Simulation summary

## FeInSi2 in Cmcm
DFT-PBEsol results
volume: 15 Å³ per atom

## V5In4 in I4/mmm
PET-OMat-S (machine-learned potential) results
volume: 17 Å³ per atom

## Al3NbW2Ag2 in Pmm2, 3 GPa
hybrid DFT (HSE06) results
volume: 16 Å³ per atom

## Zr3Rh2PdAlIn2 in Amm2, (001)-plane biaxial strain: -1%
DFT (r2SCAN) results
volume: 18 Å³ per atom

## Mg2PbS3 in P-3m1
B3PW91 results
volume: 21 Å³ per atom

## CrVF6 in R-3
DFT-PBEsol results
volume: 12 Å³ per atom

## WSSe in P3m1, (0001)-plane biaxial strain: -0.75%
GFN1-xTB (tight binding) results
remark: doubtful: it relaxed to a cell whose proportions differ from the given one's by over 8%
volume: 17 Å³ per atom

## Nb2Co2GeSi in Pmc2_1
DFT-PBEsol results
volume: 13 Å³ per atom

## TiCo4Al3 in I4/mmm, 9 GPa
PET-OMat-S (machine-learned potential) results
volume: 11 Å³ per atom

## FeSi in P21/c, +1.6% uniaxial strain along [100]
vdW-DF2 results
remark: doubtful: the cell may not be fully relaxed
volume: 12 Å³ per atom

## Sc4RuPd2Zn in R-3m
DFT-PBEsol results
volume: 17 Å³ per atom

## C10H2F4O2S in P-1, 1 GPa
HSE06+D3(BJ) results
volume: 11 Å³ per atom
measured: C10H2F4O2S (P-1) at ambient pressure: volume 11.88 Å³/atom (120 K, diffraction)

## Ni2Se3 in R-3m
rev-vdW-DF2 results
volume: 17 Å³ per atom

## h-TiAl2, (100)-plane biaxial strain: +0.75%
PET-OMat-S (machine-learned potential) results
volume: 16 Å³ per atom
measured: unstrained TiAl2 (Cmmm): volume 16.09 Å³/atom (diffraction)

## Hf4Zr2GaBi2 in Amm2
SCAN+rVV10 results
volume: 22 Å³ per atom

## HfZr3Mo2Si4 in Amm2, (001)-plane biaxial strain: +1%
DFT (r2SCAN) results
volume: 17 Å³ per atom

## Zr4Pd5In in P4/mmm
MACE-MPA-0 (machine-learned potential) results
volume: 19 Å³ per atom

## AgAu4PdSn2 in Pm
DFT (r2SCAN) results
volume: 19 Å³ per atom

## YIn3AlN5 in Imm2
SevenNet-l3i5 (machine-learned potential) results
volume: 15 Å³ per atom

## OsPd8 in I4/mmm
MS1 results
volume: 14 Å³ per atom

## Ti5CrMn6 in Immm
DFT-PBEsol results
volume: 12 Å³ per atom

## TiTa4Fe5 in P4/mmm, (001)-plane biaxial strain: -1.2%
DFT-PBEsol results
volume: 13 Å³ per atom

## Pb4MnSe2Te3 in I4mm, (001)-plane biaxial strain: +2.4%
MACE-MPA-0 (machine-learned potential) results
remark: not the ground state
volume: 33 Å³ per atom

## C16H14IN3Te2 in P1
r2SCAN+rVV10 results
remark: doubtful: the cell isn't fully relaxed
volume: 12 Å³ per atom